| formula | symmetry | case | method | remark | result | measured |
|---|---|---|---|---|---|---|
| tetragonal WSiC₂ | I-42d, No. 122 | - | MACE-MPA-0 (machine-learned potential) | - | bulk modulus K 193 GPa | - |
| tetragonal Li₆ZnO₄ | P4₂/nmc, No. 137 | - | rigid-ion Morse (force field) | - | average volume per atom 9.1 Å^3/atom | - |
| orthorhombic Ti₃Mn₃InSb | Amm2, No. 38 | (001) biaxial strain, ε = +1.6% | AM05 | doubtful | magnetic moment per atom 0.59 Bohr magnetons per atom | - |
| tetragonal ordered AlP₀.₅Sb₀.₅ | P-4m2, No. 115 | - | rev-vdW-DF2 | without LO-TO splitting | top zone-centre optical mode 373 1/cm | - |
| tetragonal Pb₂TiRuO₆ | I4/m, No. 87 | uniaxial strain ε = +1.6% along [001] | DFT (PBEsol) | - | DOS near E_F (about ±0.2 eV) 0.309 states/eV per atom; near-E_F spin polarization -56.54 %; largest local magnetic moment (spin contribution) 1.316 μ_B; strain energy E_s 1.810 meV atom⁻¹; axial stress under uniaxial loading (tensile positive) 3.204 GPa | - |
| Cd2SSe | R-3m | -0.8% biaxial strain in the (0001) plane | DFT (PBE) | - | lattice parameter a 3.943 angstrom; c-axis length 19.65 angstrom; calculated density 6.325 g/cc; average nearest-neighbor distance 2.786 angstrom; shortest center-to-vertex distance in the Se coordination polyhedron 2.841 angstrom; longest Se bond length in the first coordination shell 2.841 angstrom | - |
| orthorhombic Mn₂SeO₄ | Fddd, No. 70 | - | PBE+U | - | average volume per atom 13.3 Å^3/atom | - |
| ScYO3 | P3m1 | - | DFT (PBE) | - | formation energy -3.47 eV atom⁻¹ | - |
| tetragonal NbW₂Ge₃Si₃ | I4mm, No. 107 | - | r²SCAN+rVV10 | - | DOS near E_F (about ±0.2 eV) 0.234 states/eV per atom | - |
| ZrSiO4 | P21 | - | DFT (PBEsol) | - | hole effective mass (harmonic mean over directions) 1.688 m0 | - |
| orthorhombic SrPbTiSnO₆ | Pmm2, No. 25 | (001) biaxial strain, ε = -1.5% | DFT (LDA) | - | longest Sr bond length in the first coordination shell 3.000 angstrom; strain along the (001) plane normal 1.425 % | - |
| trigonal elemental selenium | P3₁21, No. 152 | - | PBE+D3(BJ) | doubtful: it relaxed to a cell whose proportions differ from the given one's by over 8%; without LO-TO splitting | top zone-centre optical mode 203 1/cm | highest zone-centre phonon = 233 cm⁻¹ (trigonal, vibrational spectroscopy) |
| tetragonal barium dioxide | - | (110) biaxial strain, ε = +2% | DFT (PBE) | - | strain along the (110) plane normal -1.203 % | - |
| alpha-stannous selenide | - | - | rev-vdW-DF2 | - | lattice parameter a 11.71 angstrom; lattice constant b 4.208 angstrom; c-axis length 4.439 angstrom; calculated density 6.000 g/cc; average nearest-neighbor distance 2.777 angstrom; shortest center-to-vertex distance in the Sn coordination polyhedron 2.777 angstrom | a = 11.516, b = 4.151, c = 4.446 Å (295 K, powder XRD, on the paper's own axes), density = 6.18 g/cm³ (orthorhombic distorted rock salt, 300 K) |
| monoclinic ordered IrGe₀.₅Si₀.₅ | P2₁, No. 4 | (001) biaxial strain, ε = -0.75% | DFT (PBE) | - | lattice parameter a 4.809 angstrom; lattice constant b 4.801 angstrom; c-axis length 4.898 angstrom; calculated density 14.25 g/cc; average nearest-neighbor distance 2.507 angstrom; shortest center-to-vertex distance in the Ge coordination polyhedron 2.524 angstrom | - |
| MnWSb2 | P-3m1 | - | LAK | - | calculated bandgap 0.00 eV | - |